First-principles data

Crystal  Symmetry  System  Functional  Remark  Result  experiment
titanium niobium nitride (Ti7NbN8)  C2/m  -  PBEsol  -  bulk modulus 304 GPa  -
sodium vanadium nitride (Na3V6N11)  P4bm  -2% uniaxial strain along [100]  r²SCAN+D3(BJ)  -  mean electron mass 1.78 electron masses  -
GaAl2P3  P3m1  -  HSE06@PBE  -  calculated smallest direct gap 2.988 eV  -
Sr2ScS3F  I4mm  at 3 GPa  revPBE  doubtful  mean electron mass 0.37 electron masses  -
WGeSi  Cm  +2% uniaxial strain along [010]  PBEsol  doubtful  density of states within about 0.2 eV of the Fermi level 0.143 states/eV per atom  -
cubic cadmium sulfide  F-43m  at 8 GPa  LDA  -  volume 21.6 Å³ per atom  CdS (F-43m) at ambient pressure: volume 24.81 Å³/atom (diffraction)
Ga2Al4AsPSb4  P3m1  -1.6% biaxial strain in the (0001) plane  PBE0@PBE  -  calculated smallest direct gap 1.399 eV  -
intermetallic K3Bi2  C2/c  -  PBEsol  -  mean distance from the K site to its 10 nearest neighbours 3.812 Å  -